Cu$_3$AsSe$_3$S (R3m) (at p = 2 GPa) was studied in r²SCAN, where its average volume per atom equals 20 Å^3/atom.
Al$_2$Co$_3$Nb (P4/mmm) was studied in r²SCAN, where its average volume per atom equals 12 Å^3/atom.
GaAg$_2$ZnBa (I4mm) was studied in r²SCAN, where its average volume per atom equals 23 Å^3/atom.
Within PET-OMat-S (machine-learned potential), CuYNa$_2$I$_5$Br (P1) is found to have an average volume per atom of 38 Å^3/atom.
In experiments on Ni3Mn (Pm-3m), the volume is 11.60 Å³/atom (diffraction). L12 Ni$_3$Mn (Pm$\bar{3}$m) was studied in PET-OMat-S (machine-learned potential), where its average volume per atom equals 11 Å^3/atom.
NiO$_2$ (nickel dioxide) (P6$_3$mc) was studied in PET-OMat-S+D3(BJ) (machine-learned potential), where its average volume per atom equals 10 Å^3/atom.
GaLiCs$_2$Cl$_6$ (Fm$\bar{3}$m) (at p = 1 GPa) was studied in TPSS, where its average volume per atom equals 26 Å^3/atom.
Within HSE, Rb2TeBr6 (I4/m) is found to have an average volume per atom of 37 Å^3/atom.
As measured, Sn2Ta (Fddd) has a volume of 22.04 Å³/atom (diffraction). Within r2SCAN+SOC, Sn$_2$Ta (I4/mcm) is found to have an average volume per atom of 22 Å^3/atom.
Within HSE, NiSnSb (F-43m) is found to have an average volume per atom of 21 Å^3/atom.
Al$_2$NbCu (P4/mmm) was studied in r²SCAN, where its average volume per atom equals 15 Å^3/atom.
In the lab, unstrained MgCO3 (R-3c) shows a volume of 9.29 Å³/atom (diffraction). calcite-type magnesium carbonate (under biaxial strain of +1.5% in the (0001) plane) was studied in GGA-PBEsol, where its average volume per atom equals 9 Å^3/atom.